Q: What does DFT (PBEsol) give for hexagonal Sc$_{3}$CoAl$_{3}$Sn$_{2}$ (#189)?
A: The density of states within about 0.2 eV of the Fermi energy is 0.361 states/eV per atom, the G$_{H}$ is 64.65 GPa, the Hill Young's modulus E$_{H}$ is 157.3 GPa, the elastic tensor component C$_{11}$ is 161.8 GPa, the elastic tensor component C$_{12}$ is 54.12 GPa and the elastic tensor component C$_{13}$ is 57.59 GPa.

Task: estimate the DFT (PBEsol) result for the (110) surface of Ti3GaO (Cmcm) (5.9 Å film).
Answer: density of states within about 0.2 eV of the Fermi energy 1.030 states/eV per atom

Q: What does DFT (PBEsol) give for the (110) surface of Mn2CoZn (P4mm) (8.0 Å film) (remark: doubtful)?
A: The density of states within about 0.2 eV of the Fermi energy is 1.019 states/eV per atom, the spin polarisation in the vicinity of the Fermi level is 2.01 % and the largest single-site spin moment (m$_{max}$) is 3.457 μB.

Q: What does HISS give for the (11-20) facet of rhombohedral GeSi$_{3}$C (#166) (5.4 Å film)?
A: The density of states within about 0.2 eV of the Fermi energy is 0.168 states/eV per atom.

Q: What does r2SCAN meta-GGA give for the (0001) surface of Ta5W2 (R-3m) (13.0 Å film)?
A: The density of states within about 0.2 eV of the Fermi energy is 1.116 states/eV per atom.

Task: estimate the MS-B86bl result for the (001) facet of orthorhombic TaW$_{3}$Mo$_{8}$ (#71) (14.2 Å film).
Answer: density of states within about 0.2 eV of the Fermi energy 0.722 states/eV per atom

Task: estimate the DFT (PBEsol) result for the (10-10) facet of hexagonal NbCr$_{2}$ (#194) (12.6 Å film).
Answer: density of states within about 0.2 eV of the Fermi energy 1.162 states/eV per atom

Q: What does SCAN+rVV10 give for the (100) facet of tetragonal SrHg$_{2}$In$_{2}$ (#139) (6.9 Å film) (remark: doubtful)?
A: The density of states within about 0.2 eV of the Fermi energy is 0.623 states/eV per atom.

In the lab, UPb3 (Pm-3m) shows an ordered moment of 1.7 μB (polycrystal, for U, 4.2 K, powder neutron diffraction).
Task: estimate the DFT-LDA result for AuCu3-type UPb3 (Pm-3m) (remark: not the ground state).
Answer: density of states within about 0.2 eV of the Fermi energy 2.627 states/eV per atom, mean magnitude of the group velocity on the Fermi surface 1.414 10⁵ m/s, spin polarisation in the vicinity of the Fermi level 65.36 % and largest single-site spin moment (m$_{max}$) 2.134 μB

Q: What does r2SCAN meta-GGA give for the (11-20) facet of rhombohedral Zr$_{2}$Nb$_{2}$C$_{3}$ (#166) (6.4 Å film)?
A: The density of states within about 0.2 eV of the Fermi energy is 0.670 states/eV per atom.

Task: estimate the optPBE-vdW result for the (110) surface of Zr4Zn3Al (P4/mmm) (10.8 Å film).
Answer: density of states within about 0.2 eV of the Fermi energy 1.036 states/eV per atom

Q: What does DFT (PBEsol) give for tetragonal Nb$_{2}$Rh$_{3}$Zn (#123)?
A: The density of states within about 0.2 eV of the Fermi energy is 0.789 states/eV per atom, the G$_{H}$ is 81.82 GPa, the Hill Young's modulus E$_{H}$ is 218.9 GPa, the elastic tensor component C$_{11}$ is 323.0 GPa, the elastic tensor component C$_{12}$ is 155.4 GPa and the elastic tensor component C$_{13}$ is 189.6 GPa.

Task: estimate the HSE03 result for an atomically thin sheet of monoclinic HfTaSe$_{2}$Te$_{2}$ (#8) (1 layer).
Answer: density of states within about 0.2 eV of the Fermi energy 0.392 states/eV per atom

Task: estimate the DFT (PBEsol) result for a thin film exposing the (10-10) face of Mg$_{6}$MnGa$_{2}$ (about 14 Å thick (on the ordered crystal's own axes), with In for the outermost Ga).
Answer: density of states within about 0.2 eV of the Fermi energy 0.671 states/eV per atom, spin polarisation in the vicinity of the Fermi level -35.88 % and largest single-site spin moment (m$_{max}$) 3.364 μB

Task: estimate the HSE06 hybrid DFT result for the (010) facet of orthorhombic LaCo$_{2}$Ga$_{5}$ (#71) (13.7 Å film).
Answer: density of states within about 0.2 eV of the Fermi energy 0.345 states/eV per atom

Q: What does PBEsol+SOC give for a (001) film of InSn2 (about 7 Å thick, with Si for the outermost Sn) (remark: doubtful)?
A: The density of states within about 0.2 eV of the Fermi energy is 0.421 states/eV per atom.

Q: What does DFT (PBEsol) give for a thin film exposing the (001) face of Zr$_{3}$NbBi (about 11 Å thick (on the ordered crystal's own axes))?
A: The density of states within about 0.2 eV of the Fermi energy is 1.301 states/eV per atom.

Task: estimate the HSE06 hybrid DFT result for the (10-10) facet of hexagonal La$_{3}$CrAl$_{3}$Ge$_{2}$ (#189) (18.6 Å film).
Answer: density of states within about 0.2 eV of the Fermi energy 0.227 states/eV per atom, spin polarisation in the vicinity of the Fermi level -1.64 % and largest single-site spin moment (m$_{max}$) 3.866 μB

Task: estimate the BEEF-vdW result for a (100) film of LaZn2GaAl (about 10 Å thick ({100} on the underlying tetragonal axes), with Pb for the outermost Al).
Answer: density of states within about 0.2 eV of the Fermi energy 0.515 states/eV per atom

Task: estimate the HSE12s result for monoclinic Pd$_{3}$Se$_{4}$ (#12).
Answer: density of states within about 0.2 eV of the Fermi energy 0.357 states/eV per atom

Task: estimate the r2SCAN+rVV10 result for TiPtNiZn (I-4m2) (remark: doubtful: the average over energy may be far from the value at the Fermi level itself, and can even change the other way).
Answer: density of states within about 0.2 eV of the Fermi energy 0.424 states/eV per atom

Q: What does v2-sregTM give for the (001) facet of monoclinic Pt$_{7}$Ag$_{5}$ (#12) (20.6 Å film)?
A: The density of states within about 0.2 eV of the Fermi energy is 0.634 states/eV per atom.

Task: estimate the GAM result for the (001) surface of VNbO4 (C2/m) (12.5 Å film).
Answer: density of states within about 0.2 eV of the Fermi energy 0.572 states/eV per atom, spin polarisation in the vicinity of the Fermi level 100 % and largest single-site spin moment (m$_{max}$) 1.901 μB

Q: What does MVS give for the (001) surface of CaNi4Ge6 (I-42m) (4.4 Å film) (remark: doubtful)?
A: The density of states within about 0.2 eV of the Fermi energy is 0.487 states/eV per atom.

Q: What does HISS give for the (001) facet of cubic YPo (#225) (6.2 Å film)?
A: The density of states within about 0.2 eV of the Fermi energy is 0.570 states/eV per atom.

Q: What does DFT-LDA give for the (110) facet of tetragonal NbAu$_{2}$Ag (#123) (4.1 Å film)?
A: The density of states within about 0.2 eV of the Fermi energy is 0.828 states/eV per atom.

Task: estimate the rev-vdW-DF2 result for the (010) facet of triclinic Mg$_{2}$Pt$_{3}$Pd$_{8}$ (#2) (17.7 Å film).
Answer: density of states within about 0.2 eV of the Fermi energy 1.278 states/eV per atom

Q: What does rVV10 give for the (110) facet of cubic Li$_{2}$MgIn (#225) (14.1 Å film)?
A: The density of states within about 0.2 eV of the Fermi energy is 0.406 states/eV per atom.

Q: What does HISS give for a thin film exposing the (110) face of Au$_{3}$Sn$_{2}$Sb (about 13 Å thick (on the ordered crystal's own axes), with Si for the outermost Sn) (remark: doubtful)?
A: The density of states within about 0.2 eV of the Fermi energy is 0.331 states/eV per atom.

Task: estimate the HSE03 result for the (11-20) facet of hexagonal IrCo$_{2}$Ni (#187) (6.5 Å film).
Answer: density of states within about 0.2 eV of the Fermi energy 0.293 states/eV per atom, spin polarisation in the vicinity of the Fermi level 10.09 % and largest single-site spin moment (m$_{max}$) 2.283 μB

Task: estimate the vdW-DF-cx result for a thin film exposing the (0001) face of Mn$_{2}$Ga$_{2}$Si (about 10 Å thick (on the ordered crystal's own axes), with In for the outermost Ga).
Answer: density of states within about 0.2 eV of the Fermi energy 0.740 states/eV per atom, spin polarisation in the vicinity of the Fermi level 28.66 % and largest single-site spin moment (m$_{max}$) 1.946 μB

Task: estimate the HSE06 hybrid DFT result for the (11-20) facet of hexagonal Ag$_{2}$PdSn (#187) (7.5 Å film) (remark: doubtful).
Answer: density of states within about 0.2 eV of the Fermi energy 0.338 states/eV per atom